Simulation summary

compound, symmetry, system, functional, remark, result, expt.
Au2CdGeO4, #164, -, PBE+D3(BJ), -, E_form -0.5 eV/atom, -
Ba3PbF8 (barium lead fluoride), #221, -, SevenNet-0 (machine-learned potential), -, E_form -3.5 eV/atom, -
ordered Ga0.75Al0.25As, #156, (0001)-plane biaxial strain: +1.5%, PBEsol, -, unit-cell parameter a 4.072 angstrom; c 26.24 angstrom; calculated density 4.724 g/cm3; average nearest-neighbour interatomic distance 2.475 angstrom; minimum first-shell coordination distance d_min of Al 2.472 angstrom; longest Al bond length in the first coordination shell 2.482 angstrom, -
SiC, P3m1, +1.5% biaxial strain in the (10-10) plane, PBE, -, direction-averaged hole mass m_h (harmonic mean) 0.583 m_e; strain-induced change in total energy 6.970 meV/atom; mean in-plane stress (negative in compression) 7.608 GPa, "SiC (6H, P63mc): hole mass = 1 m_e (p-type, Hall measurements)"
Zr3AlC2 MAX phase, -, -, PBEsol, -, calculated density 5.768 g/cm3; average nearest-neighbour interatomic distance 2.395 angstrom; unit-cell parameter a 3.304 angstrom; c 19.78 angstrom; average Zr-site bond length (first coordination sphere) 2.303 angstrom, "density = 5.77 g/cm³ (theoretical density from lattice parameters), a = 3.333, c = 19.951 Å (XRD)"
Cs2RhCl3I3, #160, -, PBEsol, doubtful: the smearing may have much effect on the result, spin polarization near E_F -59.00 %; maximum local spin moment 0.412 μ_B, -
ordered SnS0.6Se1.4, #8, (010)-plane biaxial strain: +0.8%, PBE+D3(BJ), -, average electron effective mass 0.30 m_e, -
TaNbO5, P2/m, "+2.25% biaxial strain in the (001) plane, other dimensions held", MACE-MPA-0 (machine-learned potential), doubtful: it relaxed to a cell whose proportions differ from the given one's by over 8%, strain-induced change in total energy 4.429 meV/atom; mean in-plane stress (negative in compression) 1.713 GPa, -
MnNiCl2I2, #8, +1.6% uniaxial deformation along [001], rev-vdW-DF2, -, mean atomic volume 26 A^3/atom, -
CsCu3O2, P-3m1, -, PBE, doubtful, mean atomic volume 23 A^3/atom, volume = 21.65 Å³/atom (diffraction)
zinc blende Si0.5Ge0.5, #216, -, PBE, -, compression modulus 74 GPa, -
cuprite (Cu2O), -, -, r2SCAN+D3(BJ), -, calculated bandgap energy 0.8 eV, band gap = 2.1 eV (cuprite)
KCaF3, Pm-3m, -, PET-OMat-S (machine-learned potential), -, isotropic aggregate V_P 5.701 km s⁻¹; transverse acoustic velocity v_T in polycrystalline form 3.164 km s⁻¹; θ_D from the mean sound velocity 400.5 K, -
brookite (TiO2), -, (010)-plane biaxial strain: +1.6%, rigid-ion Morse (force field), -, strain-induced change in total energy 6.086 meV/atom; mean in-plane stress (negative in compression) 5.519 GPa, -
ordered Hf0.875Zr0.125N, #187, (10-10)-plane biaxial strain: +2%, PBEsol, -, c 21.98 angstrom; calculated density 12.85 g/cm3; average nearest-neighbour interatomic distance 2.245 angstrom; minimum first-shell coordination distance d_min of N 2.237 angstrom; longest N bond length in the first coordination shell 2.311 angstrom; (10-10) out-of-plane strain -1.042 %, -
Li-Pd-In compound Li2PdIn, #216, -, MACE-MPA-0 (machine-learned potential), -, E_form -0.5 eV/atom, -